{"compound": "Nb3Co3Ge2Si", "space_group": "P-62m", "method": "PBEsol", "remark": "doubtful", "maximum local spin moment [μB]": 0.414}
{"compound": "ilmenite-type TiNiO3", "experimental value": "ordered moment 2.2 μB (trigonal, for Ni, 4.2 K)", "method": "PBE", "maximum local spin moment [μB]": 1.534}
{"compound": "Li2Mn3AlO8", "space_group": "P2/c", "method": "PBE+U", "maximum local spin moment [μB]": 3.900}
{"compound": "CuAlCr4S8", "space_group": "F-43m", "experimental value": "ordered moment 2.2 μB (for Cr, 2 K, powder neutron diffraction)", "method": "r2SCAN", "maximum local spin moment [μB]": 2.760}
{"compound": "manganese silicon nitride", "space_group": "Pna21", "system": "FM ordering", "method": "HSE06", "maximum local spin moment [μB]": 4.094}
{"compound": "CaMnF4", "space_group": "I4/mcm", "system": "under biaxial strain of +2.4% in the (001) plane", "method": "PBEsol+U", "maximum local spin moment [μB]": 4.740}
{"compound": "Ag2CrNiO4", "space_group": "C2/c", "method": "r2SCAN", "maximum local spin moment [μB]": 2.770}
{"compound": "sarcopside-type Ni3P2O8", "system": "+3% uniaxial strain parallel to [010]", "method": "PBEsol", "maximum local spin moment [μB]": 1.617, "elastic strain energy [meV atom⁻¹]": 4.947, "σ (uniaxial, tension positive) [GPa]": 5.347}
{"compound": "NaLiMn3O6", "space_group": "C2", "system": "+3% uniaxial strain parallel to [100]", "method": "PBE+U", "maximum local spin moment [μB]": 3.811}
{"compound": "manganese(II) selenide", "space_group": "R-3m", "system": "under biaxial strain of +1% in the (0001) plane", "method": "PBE", "maximum local spin moment [μB]": 4.069, "elastic strain energy [meV atom⁻¹]": 1.051, "avg. in-plane stress (+ = tension) [GPa]": 1.127}
{"compound": "RbNi2F5", "space_group": "Imma", "method": "PBE+U", "maximum local spin moment [μB]": 1.850}
{"compound": "ScVNbO6", "space_group": "P-1", "method": "r2SCAN", "maximum local spin moment [μB]": 1.000}
{"compound": "perovskite potassium cobalt trifluoride", "space_group": "Pm-3m", "experimental value": "ordered moment 3.33 μB (powder, for Co, neutron diffraction)", "method": "PBE", "maximum local spin moment [μB]": 2.553}
{"compound": "VMoN2", "space_group": "P4/mmm", "method": "WC", "remark": "doubtful", "maximum local spin moment [μB]": 0.405}
{"compound": "CeAuSb2", "space_group": "P4/nmm", "experimental value": "ordered moment 1.8 μB (single crystal, for Ce, 2 K, neutron diffraction)", "method": "PBE", "maximum local spin moment [μB]": 0.502}
{"compound": "La3FeAl2O9", "space_group": "P4/mmm", "method": "PBEsol", "remark": "doubtful", "maximum local spin moment [μB]": 2.084}
{"compound": "VAl2F9", "space_group": "Cmcm", "method": "PBE+U", "maximum local spin moment [μB]": 1.880}
{"compound": "CaSc2FeO6", "space_group": "R-3", "system": "keeping the CaLa2FeO6 lattice", "method": "PBEsol", "maximum local spin moment [μB]": 1.752}
{"compound": "Cu5Co4Ni", "space_group": "P4/mmm", "method": "PBEsol", "maximum local spin moment [μB]": 1.481}
{"compound": "Mg15Eu4Cu4Al", "space_group": "Cmmm", "method": "PBE+U", "maximum local spin moment [μB]": 6.760}
{"compound": "HfVN2F2", "space_group": "Pm", "system": "[100]–[010] shear strain: +2.25%", "method": "HSE06", "maximum local spin moment [μB]": 0.808}
{"compound": "CGT", "system": "freestanding sheet, both in-plane lattice constants changed by +2.4%", "method": "HSEsol", "maximum local spin moment [μB]": 3.320}
{"compound": "KCdFeF6", "space_group": "Imma", "method": "r2SCAN", "maximum local spin moment [μB]": 4.260}
{"compound": "La2RuAlO6", "space_group": "P4/mmm", "system": "at 1.5 gigapascals", "method": "PBEsol", "remark": "doubtful", "maximum local spin moment [μB]": 0.168}